* MgAgAlSe3 [Cc]: SevenNet-l3i5+D3(BJ) (machine-learned potential) G$_{H}$ 14.01 GPa, Young's modulus E in the Hill approximation 38.61 GPa, largest normal-mode wavenumber at the simulation cell's Brillouin-zone center 382.9 cm-1, energy measured from that of the Cm ordering with an unlike-pair fraction of 71% -8.134 meV per atom, Poisson's ratio (Hill) 0.378, polycrystalline longitudinal elastic wave velocity v$_{l}$ 4.022 km/s
* HfPdPb [F-43m]: GGA-PBEsol G$_{H}$ 53.40 GPa, Young's modulus E in the Hill approximation 140.4 GPa, elastic constant C$_{11}$ 185.4 GPa, elastic constant C$_{12}$ 96.96 GPa, elastic constant C$_{44}$ 60.57 GPa
* Hf$_{3}$N$_{4}$Nb [#15]: PET-OMat-S (machine-learned potential) G$_{H}$ 92.00 GPa, Young's modulus E in the Hill approximation 246.7 GPa, largest normal-mode wavenumber at the simulation cell's Brillouin-zone center 533.3 cm-1, energy relative to the ordered Pmmm structure -14.93 meV per atom, Poisson's ratio (Hill) 0.341, polycrystalline longitudinal elastic wave velocity v$_{l}$ 5.556 km/s
* CoCu$_{5}$Pt$_{6}$ [#71]: EAM (force field) G$_{H}$ 54.50 GPa, Young's modulus E in the Hill approximation 149.9 GPa, Poisson's ratio (Hill) 0.376, polycrystalline longitudinal elastic wave velocity v$_{l}$ 4.045 km/s, polycrystalline transverse sound velocity 1.806 km/s, Debye temperature from elastic wave velocities 259.2 K
* hexagonal BMg$_{3}$N$_{3}$: GGA-PBEsol G$_{H}$ 36.80 GPa, Young's modulus E in the Hill approximation 98.92 GPa, elastic constant C$_{11}$ 158.5 GPa, elastic constant C$_{12}$ 89.74 GPa, elastic constant C$_{13}$ 57.10 GPa
* AsLa$_{2}$Se [#15]: PET-OMat-S (machine-learned potential) G$_{H}$ 34.69 GPa, Young's modulus E in the Hill approximation 88.54 GPa, largest normal-mode wavenumber at the simulation cell's Brillouin-zone center 170.5 cm-1, energy relative to the ordered Pmmn structure -3.338 meV per atom, Poisson's ratio (Hill) 0.276, polycrystalline longitudinal elastic wave velocity v$_{l}$ 4.267 km/s
* CrMn$_{8}$ [#139]: PET-OMat-S (machine-learned potential) G$_{H}$ 62.19 GPa, Young's modulus E in the Hill approximation 160.1 GPa, elastic constant C$_{11}$ 252.8 GPa, elastic constant C$_{12}$ 2.80 GPa, elastic constant C$_{13}$ 116.3 GPa, elastic constant C$_{33}$ 151.4 GPa
* FIrS [#156]: PET-MAD-S 1.6+D3(BJ) (machine-learned potential) G$_{H}$ 28.89 GPa, Young's modulus E in the Hill approximation 73.23 GPa, elastic constant C$_{11}$ 165.2 GPa, elastic constant C$_{12}$ 56.66 GPa, elastic constant C$_{13}$ 25.50 GPa, elastic constant C$_{33}$ 42.41 GPa
* BO$_{5}$PPb [#154]: MACE-MPA-0 (machine-learned potential) G$_{H}$ 40.83 GPa, Young's modulus E in the Hill approximation 105.9 GPa, elastic constant C$_{11}$ 131.3 GPa, elastic constant C$_{12}$ 58.73 GPa, elastic constant C$_{13}$ 53.03 GPa, elastic constant C$_{33}$ 198.4 GPa
* Ba$_{4}$Cl$_{4}$Si [#12]: PET-MAD-S 1.6 (machine-learned potential) G$_{H}$ 7.23 GPa, Young's modulus E in the Hill approximation 19.14 GPa, Poisson's ratio (Hill) 0.323, polycrystalline longitudinal elastic wave velocity v$_{l}$ 2.900 km/s, polycrystalline transverse sound velocity 1.482 km/s, Debye temperature from elastic wave velocities 144.2 K
* Co2Sn3Pb [Fmm2]: PET-OMat-S (machine-learned potential) G$_{H}$ 44.71 GPa, Young's modulus E in the Hill approximation 114.2 GPa, Poisson's ratio (Hill) 0.277, polycrystalline longitudinal elastic wave velocity v$_{l}$ 3.846 km/s, polycrystalline transverse sound velocity 2.137 km/s, Debye temperature from elastic wave velocities 264.4 K
* Co$_{2}$Er$_{3}$Zn [#123]: PET-OMat-S (machine-learned potential) G$_{H}$ 33.14 GPa, Young's modulus E in the Hill approximation 86.43 GPa, elastic constant C$_{11}$ 128.8 GPa, elastic constant C$_{12}$ 53.06 GPa, elastic constant C$_{13}$ 54.86 GPa, elastic constant C$_{33}$ 88.89 GPa
* CGe$_{7}$ [#25]: PET-OMat-S (machine-learned potential) G$_{H}$ 49.23 GPa, Young's modulus E in the Hill approximation 119.2 GPa, Poisson's ratio (Hill) 0.211, Vickers hardness (empirical model) 7.434 GPa, polycrystalline longitudinal elastic wave velocity v$_{l}$ 5.043 km/s, polycrystalline transverse sound velocity 3.052 km/s
* Cd$_{3}$PbSe$_{4}$ [#221]: PET-MAD-S 1.6 (machine-learned potential) G$_{H}$ 29.68 GPa, Young's modulus E in the Hill approximation 76.18 GPa, elastic constant C$_{11}$ 111.6 GPa, elastic constant C$_{12}$ 32.10 GPa, elastic constant C$_{44}$ 24.38 GPa, Poisson's ratio (Hill) 0.283
* Cd$_{2}$SeSn$_{2}$Te$_{3}$ [#139]: PET-OMAD-S (machine-learned potential) G$_{H}$ 22.20 GPa, Young's modulus E in the Hill approximation 57.66 GPa, elastic constant C$_{11}$ 104.0 GPa, elastic constant C$_{12}$ 23.37 GPa, elastic constant C$_{13}$ 19.93 GPa, elastic constant C$_{33}$ 95.70 GPa
* Al$_{2}$Cu [#139]: EAM (force field) G$_{H}$ 71.96 GPa, Young's modulus E in the Hill approximation 190.3 GPa, E − E(I4/mcm) -19.60 meV per atom, Poisson's ratio (Hill) 0.322, polycrystalline longitudinal elastic wave velocity v$_{l}$ 7.523 km/s, polycrystalline transverse sound velocity 3.855 km/s [experiment: Al2Cu (I4/mcm): shear modulus = 41.4 GPa (4.2 K, ultrasonic pulse-echo), Poisson's ratio = 0.34 (4.2 K, ultrasonic pulse-echo); Al2Cu (theta phase, I4/mcm): Young's modulus = 109.9 GPa (4.2 K, pulse-echo-overlap ultrasound)]
* GaAl4AsSb4 [Imm2]: PET-OMAD-S+D3(BJ) (machine-learned potential) G$_{H}$ 29.10 GPa, Young's modulus E in the Hill approximation 74.50 GPa, Poisson's ratio (Hill) 0.280, Vickers hardness (empirical model) 4.393 GPa, polycrystalline longitudinal elastic wave velocity v$_{l}$ 4.563 km/s, polycrystalline transverse sound velocity 2.521 km/s
* Ag$_{6}$Al$_{6}$Ti [#71]: EAM (force field) G$_{H}$ 25.86 GPa, Young's modulus E in the Hill approximation 70.52 GPa, Poisson's ratio (Hill) 0.363, polycrystalline longitudinal elastic wave velocity v$_{l}$ 4.496 km/s, polycrystalline transverse sound velocity 2.083 km/s, Debye temperature from elastic wave velocities 264.8 K
* HfSn$_{2}$Ti$_{3}$ [#164], P$\bar{3}$m1 atomic arrangement with 43% mixed pairs: PET-MAD-S 1.6 (machine-learned potential) G$_{H}$ 52.19 GPa, Young's modulus E in the Hill approximation 136.5 GPa, largest normal-mode wavenumber at the simulation cell's Brillouin-zone center 257.5 cm-1, energy relative to the ordered P$\bar{6}$m2 structure -6.025 meV per atom, Poisson's ratio (Hill) 0.307, polycrystalline longitudinal elastic wave velocity v$_{l}$ 4.801 km/s
* CoGe$_{2}$In$_{3}$Sc$_{3}$ [#189]: PET-OMat-S (machine-learned potential) G$_{H}$ 46.09 GPa, Young's modulus E in the Hill approximation 116.9 GPa, elastic constant C$_{11}$ 142.8 GPa, elastic constant C$_{12}$ 55.95 GPa, elastic constant C$_{13}$ 60.26 GPa, elastic constant C$_{33}$ 118.7 GPa
* HfO$_{3}$Zn [#167]: MACE-MPA-0 (machine-learned potential) G$_{H}$ 86.81 GPa, Young's modulus E in the Hill approximation 225.5 GPa, elastic constant C$_{11}$ 348.5 GPa, elastic constant C$_{12}$ 169.2 GPa, elastic constant C$_{13}$ 122.6 GPa, elastic constant C$_{33}$ 219.7 GPa
* CoAl2 [Fm-3m]: MACE-MPA-0 (machine-learned potential) G$_{H}$ 45.80 GPa, Young's modulus E in the Hill approximation 120.6 GPa, elastic constant C$_{11}$ 167.8 GPa, elastic constant C$_{12}$ 79.92 GPa, elastic constant C$_{44}$ 47.09 GPa, Poisson's ratio (Hill) 0.316
* Cd4HgSTe4 [R3m]: PET-OMAD-S (machine-learned potential) G$_{H}$ 13.10 GPa, Young's modulus E in the Hill approximation 35.59 GPa, elastic constant C$_{11}$ 62.91 GPa, elastic constant C$_{12}$ 31.61 GPa, elastic constant C$_{13}$ 30.42 GPa, elastic constant C$_{33}$ 67.11 GPa
* Ag$_{5}$Sc$_{4}$Zr [#123]: PET-OMat-S (machine-learned potential) G$_{H}$ 24.00 GPa, Young's modulus E in the Hill approximation 65.62 GPa, elastic constant C$_{11}$ 95.40 GPa, elastic constant C$_{12}$ 74.35 GPa, elastic constant C$_{13}$ 76.11 GPa, elastic constant C$_{33}$ 95.67 GPa
* Co$_{3}$Pt [#221]: EAM (force field) G$_{H}$ 54.65 GPa, Young's modulus E in the Hill approximation 149.8 GPa, elastic constant C$_{11}$ 229.2 GPa, elastic constant C$_{12}$ 175.5 GPa, elastic constant C$_{44}$ 87.62 GPa, Poisson's ratio (Hill) 0.371
* LaRu2Zn2C [P4/mmm]: PET-OMat-S (machine-learned potential) G$_{H}$ 84.24 GPa, Young's modulus E in the Hill approximation 211.2 GPa, elastic constant C$_{11}$ 314.1 GPa, elastic constant C$_{12}$ 94.62 GPa, elastic constant C$_{13}$ 74.52 GPa, elastic constant C$_{33}$ 203.9 GPa
* HfMoNb [#156]: PET-OMAD-S (machine-learned potential) G$_{H}$ 46.05 GPa, Young's modulus E in the Hill approximation 125.5 GPa, E − E(P4/nmm) 43.26 meV per atom, Poisson's ratio (Hill) 0.362, polycrystalline longitudinal elastic wave velocity v$_{l}$ 4.310 km/s, polycrystalline transverse sound velocity 2.004 km/s
* IrLaSe$_{2}$Y$_{5}$ [#38]: MACE-MPA-0 (machine-learned potential) G$_{H}$ 25.25 GPa, Young's modulus E in the Hill approximation 66.54 GPa, Poisson's ratio (Hill) 0.318, polycrystalline longitudinal elastic wave velocity v$_{l}$ 3.748 km/s, polycrystalline transverse sound velocity 1.937 km/s, Debye temperature from elastic wave velocities 219.1 K
* LuBiK2F8 [P4/mmm]: SevenNet-0 (machine-learned potential) G$_{H}$ 28.80 GPa, Young's modulus E in the Hill approximation 74.47 GPa, elastic constant C$_{11}$ 117.0 GPa, elastic constant C$_{12}$ 48.71 GPa, elastic constant C$_{13}$ 30.00 GPa, elastic constant C$_{33}$ 95.23 GPa
* AuCdKS$_{2}$ [#13], constrained to the KAuCdSe$_{2}$ lattice: r²SCAN G$_{H}$ 6.88 GPa, Young's modulus E in the Hill approximation 17.68 GPa, Poisson's ratio (Hill) 0.285, polycrystalline longitudinal elastic wave velocity v$_{l}$ 2.197 km/s, polycrystalline transverse sound velocity 1.204 km/s
* Al$_{5}$CuTi$_{4}$ [#123]: PET-MAD-S 1.6 (machine-learned potential) G$_{H}$ 69.07 GPa, Young's modulus E in the Hill approximation 172.7 GPa, elastic constant C$_{11}$ 209.0 GPa, elastic constant C$_{12}$ 45.86 GPa, elastic constant C$_{13}$ 92.59 GPa, elastic constant C$_{33}$ 155.9 GPa
* Cd$_{2}$CuScTe$_{4}$ [#40]: PET-OMAD-S (machine-learned potential) G$_{H}$ 11.97 GPa, Young's modulus E in the Hill approximation 33.01 GPa, largest normal-mode wavenumber at the simulation cell's Brillouin-zone center 243.4 cm-1, energy relative to the ordered I$\bar{4}$2m structure 4.773 meV per atom, Poisson's ratio (Hill) 0.379, polycrystalline longitudinal elastic wave velocity v$_{l}$ 3.336 km/s